compound	space group	case	method	remark	volume per atom [Å3/atom]	experimental value
Ru1 Si4 Ta1 Ti2	#47	-	MS2	-	14.4	-
TiTa3O8	P4/mmm	-	PBE	-	10.3	-
macedonite (lead(II) titanate)	-	under biaxial strain of -3.6% in the (001) plane	TPSS	-	13.0	unstrained PbTiO3 (P4mm): volume 12.68 Å³/atom (298 K, diffraction)
hexagonal close-packed columbium	-	-	EAM (force field)	doubtful: it relaxed to a cell whose proportions differ from the given one's by over 8%	18.0	Nb (Im-3m): volume 17.98 Å³/atom (diffraction)
rock-salt PbTe	Fm-3m	-	SevenNet-l3i5 (machine-learned potential)	-	35.4	volume 33.60 Å³/atom (diffraction)
marshite (copper monoiodide)	-	under biaxial strain of +1% in the (111) plane	PBE	doubtful	28.9	unstrained CuI (F-43m): volume 27.74 Å³/atom (diffraction)
Mo1 Re2 Te8 W1	#6	at p = 3 GPa	r²SCAN+rVV10	-	24.3	-
Co1 Mn1 Ni6	#123	uniaxially strained by -3% along [110]	MEAM (force field)	-	11.0	-